{"compound": "ordered Sn0.5Ge0.5S", "space_group": "P21/m", "method": "rev-vdW-DF2", "volume [Å³ per atom]": 23}
{"compound": "SnIn2Rh2", "space_group": "P-3m1", "method": "r2SCAN meta-GGA", "volume [Å³ per atom]": 19}
{"compound": "ZnSe (zinc(II) selenide)", "space_group": "P-3m1", "method": "r2SCAN+rVV10", "volume [Å³ per atom]": 23, "measured": "ZnSe (F-43m): volume 22.55 Å³/atom (diffraction)"}
{"compound": "Nb5NiSn3", "space_group": "P63/mcm", "method": "r2SCAN meta-GGA", "volume [Å³ per atom]": 18}
{"compound": "ordered Cd0.5Zn0.5", "space_group": "R-3m", "system": "NM calculation", "method": "r2SCAN meta-GGA", "volume [Å³ per atom]": 18}
{"compound": "TaV2B6", "space_group": "P6/mmm", "method": "r2SCAN meta-GGA", "volume [Å³ per atom]": 8}
{"compound": "Ca5Y2Se8", "space_group": "Immm", "method": "r2SCAN meta-GGA", "volume [Å³ per atom]": 27}
{"compound": "SrBa2Br6", "space_group": "Immm", "method": "r2SCAN+rVV10", "volume [Å³ per atom]": 36}
{"compound": "Ruddlesden-Popper TiYNaO4", "space_group": "Pbcm", "method": "r2SCAN meta-GGA", "volume [Å³ per atom]": 12}
{"compound": "ZrAg2F6", "space_group": "Pmn21", "method": "r2SCAN meta-GGA", "volume [Å³ per atom]": 14}
{"compound": "LaWO4Cl", "space_group": "Pnma", "method": "r2SCAN+rVV10", "volume [Å³ per atom]": 16}
{"compound": "Pd2Ti", "space_group": "I4/mmm", "method": "r2SCAN meta-GGA", "volume [Å³ per atom]": 15}
{"compound": "RhAuZn2", "space_group": "I4/mmm", "method": "r2SCAN meta-GGA", "volume [Å³ per atom]": 14}
{"compound": "Ru4Ti3Sc2Ba", "space_group": "P4/nmm", "method": "r2SCAN meta-GGA", "volume [Å³ per atom]": 22}
{"compound": "CoPaSi3H", "space_group": "I4mm", "method": "r2SCAN meta-GGA", "volume [Å³ per atom]": 13}
{"compound": "CsLuO2", "space_group": "P21/m", "method": "r2SCAN+rVV10", "volume [Å³ per atom]": 20}
{"compound": "Cs2MgBr4", "space_group": "I4/mmm", "method": "r2SCAN+rVV10", "volume [Å³ per atom]": 36}
{"compound": "spinel CdY2Se4", "space_group": "Fd-3m", "method": "r2SCAN+rVV10", "volume [Å³ per atom]": 28}
{"compound": "IrSmSi3", "space_group": "I4mm", "method": "r2SCAN meta-GGA", "volume [Å³ per atom]": 17}
{"compound": "BiCoO3 (bismuth cobaltate)", "space_group": "P21/m", "method": "r2SCAN+U", "volume [Å³ per atom]": 12}
{"compound": "Ra3Ac4O9", "space_group": "R3", "method": "r2SCAN meta-GGA", "volume [Å³ per atom]": 22}
{"compound": "Rb2HfF6 (rubidium hexafluorohafnate(IV))", "space_group": "P-3m1", "method": "r2SCAN meta-GGA", "volume [Å³ per atom]": 17, "measured": "volume 17.43 Å³/atom (diffraction)"}
{"compound": "LuGaGeO5", "space_group": "Pbam", "method": "r2SCAN meta-GGA", "volume [Å³ per atom]": 11}
{"compound": "Th2AsTe2", "space_group": "Cmcm", "method": "r2SCAN meta-GGA", "volume [Å³ per atom]": 32}
{"compound": "ZnPdY2", "space_group": "Fm-3m", "method": "DFT (PBEsol)", "volume [Å³ per atom]": 21}
{"compound": "Sn4Sr3Se7", "space_group": "C2", "method": "r2SCAN meta-GGA", "volume [Å³ per atom]": 30}
{"compound": "ZrIn2I6", "space_group": "P21/c", "method": "r2SCAN+rVV10", "volume [Å³ per atom]": 39}
{"compound": "PaCsO3", "space_group": "R-3", "method": "r2SCAN+rVV10", "volume [Å³ per atom]": 21}
{"compound": "BeZnSr2O4", "space_group": "I-4", "method": "r2SCAN meta-GGA", "volume [Å³ per atom]": 13}
{"compound": "DyGa3", "space_group": "Pm-3m", "method": "r2SCAN meta-GGA", "volume [Å³ per atom]": 19, "measured": "volume 19.48 Å³/atom (diffraction)"}
{"compound": "ordered CsI0.5Br0.5", "space_group": "P4/mmm", "method": "r2SCAN+rVV10", "volume [Å³ per atom]": 43}
{"compound": "Ba2ScAuSi2", "space_group": "P-4m2", "method": "r2SCAN+rVV10", "volume [Å³ per atom]": 27}